[LDA] B2NAs (C2/m) (remark: doubtful: the cells may differ in a second way, such as a distortion that only some of them made, so their differences needn't come from the stated change): near-Fermi-level density of states (DOS, window half-width ≈ 0.2 eV) = 0.143 states/eV per atom
[LDA] Ta2Nb2CN3 (Cm): near-Fermi-level density of states (DOS, window half-width ≈ 0.2 eV) = 0.358 states/eV per atom
[PBE] SiC (P63/mmc, hexagonal): near-Fermi-level density of states (DOS, window half-width ≈ 0.2 eV) = 0.104 states/eV per atom
[LDA] VS2 (P-3m1, trigonal): near-Fermi-level density of states (DOS, window half-width ≈ 0.2 eV) = 0.640 states/eV per atom, mean Fermi speed = 3.661 10⁵ m/s
[LDA] MoVS3Se (P3m1, trigonal): near-Fermi-level density of states (DOS, window half-width ≈ 0.2 eV) = 0.532 states/eV per atom, maximum local spin moment = 0.000 μB, electron spin polarization in an energy window around E_F = -23.00 %
[WC] MnZnTe2 (R-3m, rhombohedral), +2.4% [0001] uniaxial strain: near-Fermi-level density of states (DOS, window half-width ≈ 0.2 eV) = 0.495 states/eV per atom, mean Fermi speed = 4.932 10⁵ m/s, electron spin polarization in an energy window around E_F = -2.25 %, maximum local spin moment = 3.431 μB
[r2SCAN] FeAs (P63/mmc, hexagonal) (remark: not the ground state): near-Fermi-level density of states (DOS, window half-width ≈ 0.2 eV) = 1.268 states/eV per atom, mean Fermi speed = 2.294 10⁵ m/s, electron spin polarization in an energy window around E_F = -65.97 %, maximum local spin moment = 2.607 μB; vs experiment: FeAs (MnP type, Pnma): ordered moment 0.5 μB (for Fe, double-helical spin order)
[r2SCAN] CsCl-type RhAl, under an applied pressure of 7.5 GPa: near-Fermi-level density of states (DOS, window half-width ≈ 0.2 eV) = 0.234 states/eV per atom, mean Fermi speed = 6.296 10⁵ m/s
[vdW-DF-C09] BiRuLa2O6 (R3, rhombohedral), under an applied pressure of 7.5 GPa: near-Fermi-level density of states (DOS, window half-width ≈ 0.2 eV) = 0.347 states/eV per atom, electron spin polarization in an energy window around E_F = -87.67 %, maximum local spin moment = 0.716 μB
[r2SCAN] MnFeNi2 (I-4m2, tetragonal): near-Fermi-level density of states (DOS, window half-width ≈ 0.2 eV) = 0.448 states/eV per atom, mean Fermi speed = 4.805 10⁵ m/s, electron spin polarization in an energy window around E_F = -35.11 %, maximum local spin moment = 3.642 μB
[PBEsol] ZnSnN2 (Ima2, orthorhombic) (remark: doubtful): near-Fermi-level density of states (DOS, window half-width ≈ 0.2 eV) = 0.041 states/eV per atom
[PBE] CaCoNiP2 (I-4m2, tetragonal), +3.6% axial strain along [001] at fixed cross-section: near-Fermi-level density of states (DOS, window half-width ≈ 0.2 eV) = 0.703 states/eV per atom, electron spin polarization in an energy window around E_F = -34.30 %, maximum local spin moment = 0.667 μB
[PBE] Ge2SiC (Pmm2, orthorhombic), under an applied pressure of 6 GPa: near-Fermi-level density of states (DOS, window half-width ≈ 0.2 eV) = 0.140 states/eV per atom
[r2SCAN] Cd7Ge (P4/mmm, tetragonal), at the lattice parameters of Cd7Sn (remark: doubtful): near-Fermi-level density of states (DOS, window half-width ≈ 0.2 eV) = 0.395 states/eV per atom
[PBEsol] KFeO2 (Fd-3m, cubic) (remark: not the ground state): near-Fermi-level density of states (DOS, window half-width ≈ 0.2 eV) = 0.551 states/eV per atom, electron spin polarization in an energy window around E_F = -48.78 %, maximum local spin moment = 2.355 μB; vs experiment: KFeO2 (Pbca): ordered moment 3.91 μB (for Fe)
[SCAN] Rh: near-Fermi-level density of states (DOS, window half-width ≈ 0.2 eV) = 1.257 states/eV per atom, mean Fermi speed = 6.268 10⁵ m/s